Ba7Sr8MgO16 in C2/m, #12, without spin polarization | r2SCAN0 | calculated energy gap: 4.93 eV
GeAs4Te7 in P-3m1, #164 | G0W0 with spin-orbit coupling | calculated energy gap: 0.41 eV
ZrMoO4 in I41/amd | HSEsol | calculated energy gap: 2.94 eV
BaMo2TeO9 in P2_1, #4 | HSE06 hybrid DFT | calculated energy gap: 4.03 eV
V2P4S13 in P-1, #2 | HSE06 hybrid DFT | calculated energy gap: 2.37 eV
Hg8Cd3FeTe12 in P1, #1 | HSE06 hybrid DFT | calculated energy gap: 0.66 eV
VBe8Si7As12P4 in P1, #1 | r2SCANh | calculated energy gap: 1.13 eV
GaSb24As7S48 in Cm | HSE06 hybrid DFT | calculated energy gap: 1.93 eV
defect chalcopyrite HgAl2Te4 | HSE06 hybrid DFT | calculated energy gap: 1.92 eV
In2TeSe2 in Cc, #9 | DD-r2SCANH with spin-orbit coupling | calculated energy gap: 1.06 eV
ZrSn24Ge7O40 in P1 | r2SCANh | calculated energy gap: 2.34 eV
zircon-type scandium arsenate in I4_1/amd, #141 | HSE06 hybrid DFT | calculated energy gap: 6.00 eV
SmCuO2 in R-3m, #166 | HSE06 hybrid DFT (remark: 4f levels left out) | calculated energy gap: 3.82 eV
ZrTe4 in I4_1/a, #88 | HSE06 hybrid DFT | calculated energy gap: 1.12 eV
ZnInGeSb3 in Cm | HSE06 hybrid DFT | calculated energy gap: 0.00 eV
La3Au3Sb4 in I-43d, #220 | HSE06 hybrid DFT | calculated energy gap: 0.91 eV; vs experimental value: band gap = 0.15 eV (polycrystal, optical reflectivity)